Compound	Symmetry	Case	Method	Remark	Result	experimental value
Mn<sub>5</sub>Ga<sub>6</sub>	Immm	-	DFT (PBEsol)	-	lattice constant a 4.043 Å; b lattice parameter 6.154 Å; unit-cell edge length c 11.78 Å; theoretical density 7.856 g/cc; mean distance to the closest neighbouring atom 2.498 Å	-
ordered Ga<sub>0.5</sub>Al<sub>0.5</sub>N	Cm	-0.8% (001) biaxial strain	r2SCAN meta-GGA	-	lattice constant a 11.46 Å; b lattice parameter 3.120 Å; unit-cell edge length c 7.495 Å; theoretical density 4.797 g/cc; mean distance to the closest neighbouring atom 1.897 Å; shortest Al nearest-neighbour distance 1.879 Å	-
Au2GaPb2	Cmc21	-	r2SCAN meta-GGA	-	lattice constant a 4.321 Å; b lattice parameter 13.69 Å; unit-cell edge length c 8.723 Å; theoretical density 11.30 g/cc; mean distance to the closest neighbouring atom 2.720 Å; shortest Ga nearest-neighbour distance 2.599 Å	-
Ag<sub>2</sub>HgPbS<sub>2</sub>Te<sub>2</sub>	C2	-	r2SCAN meta-GGA	-	lattice constant a 13.81 Å; b lattice parameter 6.153 Å; unit-cell edge length c 6.218 Å; theoretical density 6.589 g/cc; mean distance to the closest neighbouring atom 2.606 Å; angle between the a and c axes of the conventional cell 115.9 deg	-
ordered PdTe₀.₅Se₀.₅S	#1	+0.5% (001) biaxial strain	r2SCAN meta-GGA	-	lattice constant a 8.230 Å; b lattice parameter 8.233 Å; unit-cell edge length c 9.990 Å; theoretical density 5.803 g/cc; mean distance to the closest neighbouring atom 2.338 Å; shortest Te nearest-neighbour distance 2.432 Å	-
zinc blende BeSe	-	-1% (111) biaxial strain	HSE06 hybrid DFT	-	lattice constant a 5.116 Å; theoretical density 4.365 g/cc; mean distance to the closest neighbouring atom 2.211 Å; shortest Be nearest-neighbour distance 2.211 Å; distance from beryllium to the furthest atom in its first coordination sphere 2.227 Å; strain along the (111) plane normal 0.389 %	unstrained BeSe (sphalerite, F-43m): a = 5.139 Å (298 K), density 4.315 g/cm³
B20 CrGe	P213	-	DFT (PBEsol)	-	lattice constant a 4.700 Å; theoretical density 7.971 g/cc; mean distance to the closest neighbouring atom 2.379 Å; shortest Cr nearest-neighbour distance 2.379 Å; distance from chromium to the furthest atom in its first coordination sphere 2.883 Å	a = 4.8 Å (FeSi type (B20))
Cu4ZnCdAl2Te8	Amm2	+1% biaxial strain in the (001) plane	r2SCAN meta-GGA	-	lattice constant a 8.618 Å; b lattice parameter 8.603 Å; unit-cell edge length c 12.07 Å; theoretical density 5.593 g/cc; mean distance to the closest neighbouring atom 2.600 Å; shortest Cd nearest-neighbour distance 2.801 Å	-
GaS	Cmcm	-	rev-vdW-DF2	-	lattice constant a 3.601 Å; b lattice parameter 6.238 Å; unit-cell edge length c 15.53 Å; theoretical density 3.876 g/cc; mean distance to the closest neighbouring atom 2.348 Å	GaS (hexagonal (lamellar), P63/mmc): density 3.86 g/cm³
tetragonal Mo<sub>2</sub>B	I4/mcm	-	r2SCAN meta-GGA	-	lattice constant a 5.538 Å; unit-cell edge length c 4.751 Å; theoretical density 9.242 g/cc; mean distance to the closest neighbouring atom 2.375 Å	a = 5.547, c = 4.739 Å (tetragonal I4/mcm, 0 K), density 9.2 g/cm³ (tetragonal, 298 K)
Sn<sub>5</sub>CdTe<sub>6</sub>	C2/m	uniaxially strained by +3% along [010]	r2SCAN meta-GGA	-	lattice constant a 7.687 Å; b lattice parameter 13.81 Å; unit-cell edge length c 7.690 Å; theoretical density 6.377 g/cc; mean distance to the closest neighbouring atom 3.128 Å; shortest Te nearest-neighbour distance 3.074 Å	-
orthorhombic BiFeO<sub>3</sub>	-	at a pressure of 2 GPa	r2SCAN meta-GGA	not the ground state	lattice constant a 5.659 Å; b lattice parameter 7.790 Å; unit-cell edge length c 5.425 Å; theoretical density 8.687 g/cc; mean distance to the closest neighbouring atom 2.080 Å; shortest Fe nearest-neighbour distance 2.027 Å	BiFeO3 (perovskite, R3c) at ambient pressure: density 8.331 g/cm³ (from unit-cell volume)
ZrTa<sub>5</sub>B<sub>6</sub>	C2/m	-2% (001) biaxial strain	r2SCAN meta-GGA	-	lattice constant a 10.66 Å; b lattice parameter 3.209 Å; unit-cell edge length c 9.289 Å; theoretical density 12.13 g/cc; mean distance to the closest neighbouring atom 2.272 Å; shortest Ta nearest-neighbour distance 2.254 Å	-
UNI	P4/nmm	-	rev-vdW-DF2	-	lattice constant a 3.885 Å; unit-cell edge length c 9.309 Å; theoretical density 8.957 g/cc; mean distance to the closest neighbouring atom 2.623 Å	a = 3.99, c = 9.2 Å
V<sub>3</sub>Rh<sub>3</sub>Co<sub>2</sub>	Immm	at a pressure of 12 GPa	DFT (PBEsol)	-	lattice constant a 3.521 Å; b lattice parameter 3.643 Å; unit-cell edge length c 14.78 Å; theoretical density 10.15 g/cc; mean distance to the closest neighbouring atom 2.464 Å; shortest Co nearest-neighbour distance 2.405 Å	-
ordered Cd<sub>0.8</sub>Zn<sub>0.2</sub>S	R3m	+0.8% (0001) biaxial strain	r2SCAN meta-GGA	-	lattice constant a 4.114 Å; unit-cell edge length c 50.07 Å; theoretical density 4.584 g/cc; mean distance to the closest neighbouring atom 2.487 Å; shortest Cd nearest-neighbour distance 2.533 Å; distance from cadmium to the furthest atom in its first coordination sphere 2.548 Å	-